Simulation summary

PBEsol run on Cs2MgF4 (I4/mmm), under 2 GPa pressure finished: volume = 17 Å3/atom
SevenNet-0 (machine-learned potential) run on Sr2HfRuO6 (I4/m), under biaxial strain of +2% in the (100) plane finished: volume = 14 Å3/atom
r2SCAN+D3(BJ) run on MgZnNBr (R3m), at 1 GPa finished: volume = 15 Å3/atom
rigid-ion Morse (force field) run on hexagonal BaTiO3 (P63/mmc) finished: volume = 13 Å3/atom [experiment: volume 13.21 Å³/atom (296 K, diffraction)]